Computed values

tetragonal Pb3CdSe4 (I4/mmm, no. 139) by GFN1-xTB (tight binding) => second-order elastic constant C44 13.85 GPa, Poisson's ratio from the Hill-averaged bulk and shear moduli 0.333, longitudinal sound speed in the polycrystalline material 3.735 km/s, v_t (polycrystal) 1.868 km/s, elastic Debye temperature θ_D 211.1 K
Zr5C4O (R-3m) by SevenNet-l3i5 (machine-learned potential) => second-order elastic constant C44 90.22 GPa, Poisson's ratio from the Hill-averaged bulk and shear moduli 0.296, longitudinal sound speed in the polycrystalline material 7.311 km/s, v_t (polycrystal) 3.933 km/s, elastic Debye temperature θ_D 554.0 K
trigonal Fe5Ge (P-3m1, no. 164) by PET-OMat-S (machine-learned potential) => second-order elastic constant C44 57.04 GPa, Poisson's ratio from the Hill-averaged bulk and shear moduli 0.298, longitudinal sound speed in the polycrystalline material 5.206 km/s, v_t (polycrystal) 2.794 km/s, elastic Debye temperature θ_D 409.3 K
trigonal CsZnCoH6 (P312, no. 149) by SevenNet-0+D3(BJ) (machine-learned potential) => second-order elastic constant C44 8.66 GPa, Poisson's ratio from the Hill-averaged bulk and shear moduli 0.295, longitudinal sound speed in the polycrystalline material 3.197 km/s, v_t (polycrystal) 1.725 km/s, elastic Debye temperature θ_D 250.8 K
HT-CuCN (R3m, no. 160), cell parameters taken from AgCN by MACE-MPA-0+D3(BJ) (machine-learned potential) => second-order elastic constant C44 14.74 GPa, Poisson's ratio from the Hill-averaged bulk and shear moduli 0.156
rhombohedral Ag3TeSe3Br (R3m, no. 160) by PET-OMat-S (machine-learned potential) => second-order elastic constant C44 8.52 GPa, Poisson's ratio from the Hill-averaged bulk and shear moduli 0.340, longitudinal sound speed in the polycrystalline material 2.852 km/s, v_t (polycrystal) 1.405 km/s, elastic Debye temperature θ_D 151.8 K
Y3CuAg2Sn3 (P-62m) by PET-MAD-S 1.6 (machine-learned potential) => second-order elastic constant C44 41.71 GPa, Poisson's ratio from the Hill-averaged bulk and shear moduli 0.309, longitudinal sound speed in the polycrystalline material 4.061 km/s, v_t (polycrystal) 2.137 km/s, elastic Debye temperature θ_D 251.8 K
rhombohedral Sc4IrNi2Zn (R-3m, no. 166) by MACE-MPA-0 (machine-learned potential) => second-order elastic constant C44 48.20 GPa, Poisson's ratio from the Hill-averaged bulk and shear moduli 0.305, longitudinal sound speed in the polycrystalline material 5.002 km/s, v_t (polycrystal) 2.648 km/s, elastic Debye temperature θ_D 343.3 K
tetragonal Ag2AuSbTe4 (I-42m, no. 121) by MACE-MPA-0 (machine-learned potential) => second-order elastic constant C44 10.38 GPa, Poisson's ratio from the Hill-averaged bulk and shear moduli 0.414, longitudinal sound speed in the polycrystalline material 2.653 km/s, v_t (polycrystal) 1.016 km/s, elastic Debye temperature θ_D 105.9 K
tetragonal VMn2Ge (P4/mmm, no. 123) by SevenNet-0 (machine-learned potential) (remark: doubtful: it relaxed to a cell whose proportions differ from the given one's by over 8%) => second-order elastic constant C44 57.04 GPa, Poisson's ratio from the Hill-averaged bulk and shear moduli 0.408
rhombohedral LiLaS2 (R-3m, no. 166) by MACE-MPA-0+D3(BJ) (machine-learned potential) => second-order elastic constant C44 23.77 GPa, Poisson's ratio from the Hill-averaged bulk and shear moduli 0.279, longitudinal sound speed in the polycrystalline material 4.426 km/s, v_t (polycrystal) 2.451 km/s, elastic Debye temperature θ_D 290.4 K
tetragonal Zn2Cd2S2TeSe (P4/mmm, no. 123) by PET-MAD-S 1.6 (machine-learned potential) => second-order elastic constant C44 33.74 GPa, Poisson's ratio from the Hill-averaged bulk and shear moduli 0.303, longitudinal sound speed in the polycrystalline material 4.376 km/s, v_t (polycrystal) 2.327 km/s, elastic Debye temperature θ_D 279.5 K
tetragonal Cu2ZnHfS4 (I-4, no. 82) by PET-OMat-S (machine-learned potential) => second-order elastic constant C44 28.47 GPa, Poisson's ratio from the Hill-averaged bulk and shear moduli 0.369, longitudinal sound speed in the polycrystalline material 4.468 km/s, v_t (polycrystal) 2.033 km/s, elastic Debye temperature θ_D 250.9 K
trigonal PtCo4Ni (P3m1, no. 156) by MACE-MPA-0 (machine-learned potential) => second-order elastic constant C44 72.88 GPa, Poisson's ratio from the Hill-averaged bulk and shear moduli 0.303, longitudinal sound speed in the polycrystalline material 5.428 km/s, v_t (polycrystal) 2.885 km/s, elastic Debye temperature θ_D 418.6 K
trigonal BaMgAg2As2O8 (P-3, no. 147) by MACE-MPA-0 (machine-learned potential) => second-order elastic constant C44 25.34 GPa, Poisson's ratio from the Hill-averaged bulk and shear moduli 0.333, longitudinal sound speed in the polycrystalline material 4.524 km/s, v_t (polycrystal) 2.264 km/s, elastic Debye temperature θ_D 311.9 K
rhombohedral Cd6Au (R-3, no. 148) by SevenNet-l3i5 (machine-learned potential) => second-order elastic constant C44 4.71 GPa, Poisson's ratio from the Hill-averaged bulk and shear moduli 0.426, longitudinal sound speed in the polycrystalline material 2.469 km/s, v_t (polycrystal) 0.887 km/s, elastic Debye temperature θ_D 107.6 K
tetragonal TaRu2Al5 (I4/mmm, no. 139), under an applied pressure of 6 GPa by PET-OMAD-S (machine-learned potential) => second-order elastic constant C44 104.7 GPa, Poisson's ratio from the Hill-averaged bulk and shear moduli 0.262, longitudinal sound speed in the polycrystalline material 6.329 km/s, v_t (polycrystal) 3.593 km/s, elastic Debye temperature θ_D 491.6 K
Cd6ZnTe7 (R3m) by MACE-MPA-0 (machine-learned potential) => second-order elastic constant C44 10.50 GPa, Poisson's ratio from the Hill-averaged bulk and shear moduli 0.340, longitudinal sound speed in the polycrystalline material 3.065 km/s, v_t (polycrystal) 1.510 km/s, elastic Debye temperature θ_D 153.2 K
rhombohedral Lu6TaO12 (R-3, no. 148) by MACE-MPA-0 (machine-learned potential) => second-order elastic constant C44 68.62 GPa, Poisson's ratio from the Hill-averaged bulk and shear moduli 0.306, longitudinal sound speed in the polycrystalline material 5.069 km/s, v_t (polycrystal) 2.680 km/s, elastic Debye temperature θ_D 380.7 K
tetragonal Co3Cu5 (P4/mmm, no. 123) by MACE-MPA-0 (machine-learned potential) => second-order elastic constant C44 98.17 GPa, Poisson's ratio from the Hill-averaged bulk and shear moduli 0.320, longitudinal sound speed in the polycrystalline material 5.099 km/s, v_t (polycrystal) 2.621 km/s, elastic Debye temperature θ_D 386.5 K
tetragonal BaTaNO2 (P4/mmm, no. 123) by DFT (LDA) => second-order elastic constant C44 128.5 GPa, Poisson's ratio from the Hill-averaged bulk and shear moduli 0.233, longitudinal sound speed in the polycrystalline material 6.672 km/s, v_t (polycrystal) 3.936 km/s, elastic Debye temperature θ_D 547.5 K
rhombohedral HfCr2C2 (R-3m, no. 166) by MACE-MPA-0 (machine-learned potential) => second-order elastic constant C44 63.68 GPa, Poisson's ratio from the Hill-averaged bulk and shear moduli 0.288, longitudinal sound speed in the polycrystalline material 5.996 km/s, v_t (polycrystal) 3.272 km/s, elastic Debye temperature θ_D 489.5 K
hexagonal Mn3GeN2 (P6_3/mmc, no. 194) by MACE-MPA-0 (machine-learned potential) => second-order elastic constant C44 34.19 GPa, Poisson's ratio from the Hill-averaged bulk and shear moduli 0.231, longitudinal sound speed in the polycrystalline material 4.474 km/s, v_t (polycrystal) 2.647 km/s, elastic Debye temperature θ_D 398.7 K
tetragonal Fe7Ni (I4/mmm, no. 139) by SevenNet-0 (machine-learned potential) => second-order elastic constant C44 97.38 GPa, Poisson's ratio from the Hill-averaged bulk and shear moduli 0.296, longitudinal sound speed in the polycrystalline material 4.589 km/s, v_t (polycrystal) 2.470 km/s, elastic Debye temperature θ_D 363.3 K
hexagonal MgTl2P2 (P6_3/mmc, no. 194) by PET-OMAD-S (machine-learned potential) => second-order elastic constant C44 10.90 GPa, Poisson's ratio from the Hill-averaged bulk and shear moduli 0.330, longitudinal sound speed in the polycrystalline material 3.268 km/s, v_t (polycrystal) 1.648 km/s, elastic Debye temperature θ_D 191.2 K
tetragonal MgHg2ZnTe4 (P-4m2, no. 115), cell parameters taken from CdHg2ZnTe4 by PET-MAD-S 1.6+D3(BJ) (machine-learned potential) => second-order elastic constant C44 21.89 GPa, Poisson's ratio from the Hill-averaged bulk and shear moduli 0.334, longitudinal sound speed in the polycrystalline material 3.106 km/s, v_t (polycrystal) 1.550 km/s, elastic Debye temperature θ_D 161.6 K
Y8AsP3Sb4 (I4/mmm) by PET-OMat-S (machine-learned potential) => second-order elastic constant C44 27.88 GPa, Poisson's ratio from the Hill-averaged bulk and shear moduli 0.249, longitudinal sound speed in the polycrystalline material 4.807 km/s, v_t (polycrystal) 2.779 km/s, elastic Debye temperature θ_D 307.3 K
trigonal TiMoVO6 (P-31c, no. 163) by MACE-MPA-0 (machine-learned potential) => second-order elastic constant C44 79.02 GPa, Poisson's ratio from the Hill-averaged bulk and shear moduli 0.353, longitudinal sound speed in the polycrystalline material 7.429 km/s, v_t (polycrystal) 3.543 km/s, elastic Debye temperature θ_D 533.0 K
ZnPd2In (Fm-3m) by WC => second-order elastic constant C44 67.42 GPa, Poisson's ratio from the Hill-averaged bulk and shear moduli 0.417
trigonal LaPtSbO6 (P312, no. 149) by SevenNet-l3i5 (machine-learned potential) => second-order elastic constant C44 50.71 GPa, Poisson's ratio from the Hill-averaged bulk and shear moduli 0.354, longitudinal sound speed in the polycrystalline material 5.217 km/s, v_t (polycrystal) 2.482 km/s, elastic Debye temperature θ_D 342.1 K
chalcopyrite CuInTe2 by PET-MAD-S 1.6 (machine-learned potential) => second-order elastic constant C44 28.07 GPa, Poisson's ratio from the Hill-averaged bulk and shear moduli 0.324, longitudinal sound speed in the polycrystalline material 3.478 km/s, v_t (polycrystal) 1.774 km/s, elastic Debye temperature θ_D 189.9 K [experiment: Poisson's ratio = 0.313, longitudinal speed of sound = 3.516 km/s (polycrystal, 295 K, ultrasonic pulse-echo), transverse speed of sound = 1.853 km/s (polycrystal, 295 K, ultrasonic pulse-echo), Debye temperature = 191.4 K (low-temperature limit)]
InAlPSb (P3m1), on the lattice of InGaPSb by SevenNet-0 (machine-learned potential) => second-order elastic constant C44 14.38 GPa, Poisson's ratio from the Hill-averaged bulk and shear moduli 0.344, longitudinal sound speed in the polycrystalline material 4.212 km/s, v_t (polycrystal) 2.052 km/s, elastic Debye temperature θ_D 225.5 K